Q: What does DFT (PBE) give for wurtzite CdTe (P63mc)?
A: The computed smallest direct gap is 0.646 eV.
In the lab, CdTe (P63mc) shows a band gap of 1.47 eV (film, UV-Vis absorption).

Task: estimate the DFT-LDA result for InS (P63mc).
Answer: computed smallest direct gap 0.541 eV
Measurements on InS (orthorhombic, Pnnm) find a smallest direct gap of 2.58 eV (single crystal, 10 K, optical absorption).